DFT-LDA predicts that MgCdRh8Zn4Sn2 [I4/mmm] (remark: doubtful: it includes the strain energy of another functional's geometry) has a formation energy of -0.4 eV/atom.
r2SCAN meta-GGA gives Cu1 Mo1 Ni4 [No. 97] a formation energy of 0.5 eV/atom.
LAK gives ordered CdSnSe₁.₅Te₀.₅ [No. 99] (remark: doubtful: it includes the strain energy of another functional's geometry) a formation energy of -0.4 eV/atom.
r2SCAN meta-GGA predicts that SrSi2-type BaSi₂ has a formation energy of -0.4 eV/atom. As measured, BaSi2 (Pnma) has a formation enthalpy of -140 kJ/mol (powder, Knudsen effusion vapour pressures).
TPSS predicts that Pd2 Sb1 Te3 [No. 164] (remark: doubtful: it includes the strain energy of another functional's geometry) has a formation energy of -0.3 eV/atom.
HSE06 hybrid DFT predicts that InGa3Al4Sb8 [R3m] has a formation energy of -0.3 eV/atom.
DFT (PBEsol) gives Au3Sn4 [R-3m] a formation energy of -0.1 eV/atom.
DFT (PBEsol) predicts that SrBi2NbO6 [R3] has a formation energy of -2.0 eV/atom.
r2SCAN meta-GGA gives In3IrO [R-3c] a formation energy of -0.4 eV/atom.
MACE-MPA-0 (machine-learned potential) predicts that Al3 O6 Y1 [No. 148] has a formation energy of -3.1 eV/atom.
DFT-LDA gives W2MoSe4Te2 [P-6m2] (remark: doubtful: it includes the strain energy of another functional's geometry) a formation energy of -0.5 eV/atom.
DFT-LDA gives Cu3 V1 [No. 59] a formation energy of 0.1 eV/atom.
TM predicts that Mo2 Re1 Se8 W1 [No. 44] (remark: doubtful: it includes the strain energy of another functional's geometry) has a formation energy of -0.6 eV/atom.
r2SCAN+D3(BJ) gives C₆H₁₈B₃Cl₆N₃Ge₃ [No. 161] a formation energy of -0.6 eV/atom.
WC gives Ag1 Ba2 In2 O6 [No. 12] (remark: doubtful: it includes the strain energy of another functional's geometry) a formation energy of -1.6 eV/atom.
DFT (PBEsol) predicts that Mn1 Ni1 O6 Sc2 [No. 14] has a formation energy of -2.5 eV/atom.
N12 predicts that C10H8As3O6V [C2] (remark: doubtful: it includes the strain energy of another functional's geometry) has a formation energy of -0.2 eV/atom.
DFT (PBEsol) predicts that Fe1 Ni3 [No. 139] has a formation energy of -0.1 eV/atom.
MACE-MPA-0 (machine-learned potential) gives Au4 Mg1 Sc1 Zn2 [No. 160] (R3m order with 75% unlike pairs) a formation energy of -0.5 eV/atom.
r2SCAN meta-GGA gives ordered ZrVSi₀.₅Ge₀.₅ [No. 107] a formation energy of -0.8 eV/atom.
DFT (PBEsol) gives As1 C2 Hg1 Nb4 [No. 187] a formation energy of -0.6 eV/atom.
HSE06 hybrid DFT predicts that Pb7 S5 Se2 [No. 12] has a formation energy of -0.6 eV/atom.
DFT (PBEsol) predicts that C7 Hf1 Si6 [No. 44] has a formation energy of -0.2 eV/atom.
optPBE-vdW gives Pt2 Sm1 Zn2 [No. 123] a formation energy of -0.8 eV/atom.